First-principles data

Compound; Space group; Case; experiment; Theory; Remark; Result
Al5P2As2Sb; R3m; -; -; optB88-vdW; -; "theoretical max. energy gap near EF 0.454 eV; theoretical HOMO-LUMO energy gap ΔEHL 0.454 eV"
S3Ti; Cmcm; -; S3Ti (P21/m): volume = 18.12 Å³/atom (293 K, diffraction); MACE-MPA-0+D3(BJ) (machine-learned potential); -; mean atomic volume 18 Å³/atom
AuGa2SnSr (100); Imm2; film thickness 6.5 Å; -; PBEsol; -; vacuum work function 3.9 eV
Fe3Si4; C2/m; -; -; r2SCAN; -; magnetic moment per atom 0.7 μB/atom
CaAgTl2Al; F222; -; -; PBEsol; -; mean atomic volume 24 Å³/atom
Se4TiZr; C2/m; 2D slab, 1 layer thick; -; r2SCAN; -; EA 5.4 eV
TaNb2VN4; P3m1; -; -; PBEsol; -; "density of states N(E) averaged over approximately EF ± 0.2 eV 0.137 states/eV per atom; Hill-averaged shear modulus GH 235.7 GPa; VRH Young's modulus 575.2 GPa; elastic tensor component C11 616.7 GPa; elastic tensor component C12 213.3 GPa; elastic tensor component C13 150.6 GPa"
Hf4S10Zr; P-3m1; substitutional vanadium on the Hf site (site 1 of 2), substituted fraction x = 1/12; -; PBEsol+DMFT; -; "highest long-lived on-site d-electron moment in the paramagnetic (PM) phase 1.112 μB; largest instantaneous d-shell magnetic moment 1.861 μB"
YTaGe; I4/mmm; Hf substituting for Ta, 1 in 10; -; r2SCAN-L; doubtful: it includes the strain energy of another functional's geometry; ΔE_sub -0.2 eV
In3Al2P2As3; Imm2; (100) surface, 4.1 Å film; -; HISS; -; EA 3.4 eV
GeO8TiZr2; I-4; neutral interstitial Zr, 24-atom supercell; -; HSE06; -; "theoretical HOMO-LUMO energy gap ΔEHL 1.827 eV; total spin magnetic moment of the cell 0.000 μB"
GaInP2; P4/mmm; -; -; MN12-SX; doubtful: the k-mesh, or the interpolation on it, may be too coarse; density of states N(E) averaged over approximately EF ± 0.4 eV 0.411 states/eV per atom
Co5Ni2; -; slab model of the (001) surface, around 11 Å thick, {210} surface in the parent cubic setting, substitutional Cu on the outermost Co sites; -; HSE06; doubtful: the run may have ended in a false, metastable or unconverged electronic or spin state; vacuum work function 4.5 eV
Ni6In2C; P4/mmm; Ge substituting for C, 1 in 4; -; r2SCAN+rVV10; -; density of states N(E) averaged over approximately EF ± 0.4 eV 0.676 states/eV per atom
ClI5Zr2; Amm2; substitutional Te on the I site (site 2 of 3), doped with 20% tellurium; -; v2-sregTM; doubtful; "total spin magnetic moment of the cell 0.497 μB; max. atomic spin moment ms 0.146 μB"
Al2CaO4; P2_1/m; substitutional Ag on the Ca site, substituted fraction x = 1/4; -; GW (G0W0 from r2SCAN); -; "theoretical max. energy gap near EF 3.052 eV; theoretical HOMO-LUMO energy gap ΔEHL 2.771 eV"
YbNi2B2C; I4/mmm; (100) surface, 5.2 Å film; -; MS0; doubtful: it includes the strain energy of another functional's geometry; γ_surf 2.1 J m⁻²
Br5ClTi3; Cm; -; -; HSE06+D3; -; theoretical energy gap 1.1 eV
GaLaRh; P-62m; -; -; r2SCAN; -; formation energy per atom -0.9 eV per atom
Au4CuGa2; Pbam; neutral Ga antisite on the Cu site, pure-element reservoirs, 28-atom supercell; -; PBEsol; -; formation energy E_f -0.1 eV
Cd4S3Te; R3m; substitutional As on the S site (site 2 of 3), substituted fraction x = 1/12; -; r2SCAN; -; "cell parameter a 4.257 angstrom; cell parameter along the c axis 42.53 angstrom; average nearest-neighbor distance at the 4-coordinate dopant site 2.559 angstrom; relative change in volume per atom 0.621 %"
KNa2P (100); Pmmn; film thickness 9.8 Å; -; LDA; -; theoretical smallest direct gap 0.389 eV
Ba2SrNBi; P2/m; Sn substituting for Bi, 1 in 6; -; r2SCAN+D3(BJ)-ATM; doubtful; "total spin magnetic moment of the cell 0.250 μB; max. atomic spin moment ms 0.051 μB"
Ta3W4; I4/mmm; (001) surface, 11.3 Å film; -; HSE06; -; vacuum work function 4.2 eV
As2In5PSb2 (100); I-4m2; film thickness 4.4 Å; -; HSE06; -; EA 3.5 eV
C2HfSc3Sn2; P3m1; -; -; optB88-vdW; -; theoretical energy gap 0.0 eV
Zr2AgS4; I41/amd; neutral S vacancy, 28-atom cell, from the pure elements; -; PET-OMat-S (machine-learned potential); -; formation energy E_f 2.9 eV
AuRh3Y4; P4/mmm; -; -; optB88-vdW; -; density of states N(E) averaged over approximately EF ± 0.4 eV 0.566 states/eV per atom
Ge2La3PdPt; C2/c; -; -; HSE06; -; mean atomic volume 25 Å³/atom
BrCl5Cs2Ge; I4mm; -; -; HSE06; -; formation energy per atom -1.5 eV per atom
Rh2In3; P-3m1; (0001) surface, 21.9 Å film; -; HSE06; -; density of states N(E) averaged over approximately EF ± 0.2 eV 0.429 states/eV per atom
O4SnSr2; P4_2/ncm; substitutional Rh on the Sr site, substituted fraction x = 1/8; -; r2SCAN+D3(BJ)-ATM; -; total spin magnetic moment of the cell 1 μB